{"formula": "intermetallic Be₁₂V", "sg": "#139", "xc": "r2SCAN meta-GGA", "volume [Å³ per atom]": 8.3}
{"formula": "SnClI", "sg": "Pnma", "xc": "r2SCAN+rVV10", "volume [Å³ per atom]": 31.6}
{"formula": "manganese cobalt germanide (MnCo₂Ge)", "sg": "#225", "case": "-1.6% (001) biaxial strain", "xc": "BLYP", "volume [Å³ per atom]": 12.2}
{"formula": "vanadium cobalt silicide (VCoSi)", "sg": "#216", "measured": "VCoSi (Pnma): volume = 12.23 Å³/atom (293 K, diffraction)", "xc": "r2SCAN meta-GGA", "volume [Å³ per atom]": 13.0}
{"formula": "Sn₆AuAg₂Ni₃Pd₃", "sg": "#146", "case": "+1% (101̄0) biaxial strain", "xc": "HSE06 hybrid DFT", "volume [Å³ per atom]": 18.2}
{"formula": "intermetallic Ti₃MoPd₂", "sg": "#164", "case": "P = 8 GPa", "xc": "GGA-PBEsol", "volume [Å³ per atom]": 14.5}
{"formula": "intermetallic CoAgCu₂", "sg": "#10", "xc": "optB86b-vdW", "volume [Å³ per atom]": 12.8}
{"formula": "intermetallic Co₂RhNi₂Al₅", "sg": "#38", "case": "+1% (010) biaxial strain", "xc": "r2SCAN meta-GGA", "volume [Å³ per atom]": 12.1}
{"formula": "intermetallic Hf₂Ni₄ZnGa", "sg": "#164", "xc": "r2SCAN meta-GGA", "volume [Å³ per atom]": 14.0}
{"formula": "magnesium cadmium mercury sulfide (MgCd₂Hg₂S₅)", "sg": "#12", "xc": "PET-OMAD-S (machine-learned potential)", "volume [Å³ per atom]": 19.6}
{"formula": "Pb₃GeSn₂", "sg": "#156", "xc": "AM05", "volume [Å³ per atom]": 36.2}
{"formula": "ScLuC₃N₆", "sg": "#146", "xc": "HSE06 hybrid DFT", "volume [Å³ per atom]": 14.5}
{"formula": "V₂SnS₅Te", "sg": "#156", "case": "+1.5% (0001) biaxial strain", "xc": "rev-vdW-DF2", "volume [Å³ per atom]": 20.1}
{"formula": "Sb₂TeO₆", "sg": "#68", "xc": "r2SCAN meta-GGA", "volume [Å³ per atom]": 13.5}
{"formula": "AgTeS₂", "sg": "#31", "case": "-1% (010) biaxial strain", "xc": "GGA-PBEsol", "volume [Å³ per atom]": 22.7}
{"formula": "Al₂GaBN₄", "sg": "#44", "xc": "GGA-PBEsol", "volume [Å³ per atom]": 9.8}
{"formula": "tungsten arsenide (WAs₂)", "sg": "#36", "xc": "PET-MAD-S 1.6 (machine-learned potential)", "volume [Å³ per atom]": 17.2}
{"formula": "intermetallic FeCo₅Al₄", "sg": "#123", "case": "P = 20 GPa", "xc": "r2SCAN meta-GGA", "volume [Å³ per atom]": 10.4}
{"formula": "SbO₂IF₈", "sg": "#14", "case": "P = 4 GPa", "measured": "SbO2IF8 (P21/c) at ambient pressure: volume = 14.60 Å³/atom (diffraction)", "xc": "HSE06+D3(BJ)", "volume [Å³ per atom]": 12.1}
{"formula": "Ag2HgSnSe4", "sg": "Pmn21", "measured": "volume = 27.13 Å³/atom (diffraction)", "xc": "GGA-PBEsol", "volume [Å³ per atom]": 27.4}
{"formula": "Ta2Re4W", "sg": "C2/m", "xc": "optB86b-vdW", "volume [Å³ per atom]": 15.8}
{"formula": "CdSn2Se3", "sg": "I4/mmm", "xc": "r2SCAN meta-GGA", "volume [Å³ per atom]": 26.1}
{"formula": "Au2In2SnSb", "sg": "R3m", "xc": "optB86b-vdW", "volume [Å³ per atom]": 25.1}
{"formula": "KBaI2Br", "sg": "P4/mmm", "case": "at 1.5 GPa", "xc": "BLYP+D3", "volume [Å³ per atom]": 49.2}
{"formula": "iridium tungsten oxide (IrWO₄)", "sg": "#109", "case": "+1.6% uniaxial deformation along [100]", "xc": "r2SCAN meta-GGA", "volume [Å³ per atom]": 11.3}
{"formula": "IrCoNi2Si8", "sg": "R-3m", "case": "at 6 GPa", "xc": "HSE06 hybrid DFT", "volume [Å³ per atom]": 12.9}
{"formula": "Pb₄Mg₄Te₃SSe₄", "sg": "#1", "xc": "r2SCAN meta-GGA", "volume [Å³ per atom]": 26.7}
{"formula": "magnesium cadmium selenide (MgCd₅Se₆)", "sg": "#21", "xc": "HSE06 hybrid DFT", "volume [Å³ per atom]": 28.5}
{"formula": "europium strontium titanium oxide (EuSrTi₂O₆)", "sg": "#121", "case": "+1.5% (001) biaxial strain", "xc": "MACE-MPA-0 (machine-learned potential)", "volume [Å³ per atom]": 12.5}
{"formula": "Cr3Ge", "sg": "Pm-3n", "case": "-0.5% uniaxial strain along [111]", "xc": "r2SCAN meta-GGA", "volume [Å³ per atom]": 11.7}
{"formula": "lutetium gold silicide (LuAuSi)", "sg": "#187", "measured": "volume = 18.79 Å³/atom (diffraction)", "xc": "MS0", "volume [Å³ per atom]": 18.4}
{"formula": "zirconium vanadium nitride (Zr₂VN₃)", "sg": "#71", "case": "+0.5% uniaxial deformation along [100]", "xc": "SevenNet-0 (machine-learned potential)", "volume [Å³ per atom]": 11.2}